Calculated properties

PdNiIn2Bi [#156] (+0.75% biaxial strain in the (10-10) plane) was studied in DFT-PBEsol (remark: doubtful), where its energy relative to the unstrained cell equals 0.357 meV/atom.
K4AuI2Cl [#65] was studied in BEEF-vdW (remark: doubtful: it includes the strain energy of another functional's geometry), where its energy relative to the P-1 order equals 4.524 meV/atom.
Within DFT-PBEsol, Ba2CaNbS6 [#12] is found to have a volume of 24.7 Å³ per atom.
Within DFT-r2SCAN, SrSc2HfO6 [#148] is found to have an energy of formation of -3.65 eV per atom.
ZrPt2Se6 [#12] (-2.4% biaxial strain in the (001) plane) was studied in HSE06+D3, where its longest distance from Pt to its first shell of neighbours equals 2.569 Å.
Within PET-OMat-S (machine-learned potential), Ag4In3Sn3 [P3m1] is found to have a bulk modulus of 50 GPa.
In4SbSe3 [#139] (+1% biaxial strain in the (001) plane) was studied in DFT-PBEsol, where its volume equals 25.5 Å³ per atom.
β-MoGe2 [#139] (+1.6% uniaxial strain along [110]) was studied in MACE-MPA-0 (machine-learned potential), where its energy relative to the unstrained cell equals 3.811 meV/atom and its uniaxial stress, positive in tension equals 4.703 GPa.
Ag2Al2S3Te [C2] was studied in DFT-r2SCAN, where its calculated band gap equals 2.06 eV.
Y4C3 [#220] was studied in DFT-HSE06, where its calculated band gap equals 1.16 eV.
Within PET-OMat-S (machine-learned potential), InTe-I (+0.8% uniaxial strain along [001]) is found to have an energy relative to the unstrained cell of 0.264 meV/atom and a uniaxial stress, positive in tension of 0.308 GPa.
In the lab, Ne (Fm-3m) shows a band gap of 21.58 eV (at an unstated temperature, by optical transmission, on a film). Within LDA (VWN)+SOC, Ne [Fm-3m] is found to have a calculated smallest direct gap of 11.54 eV.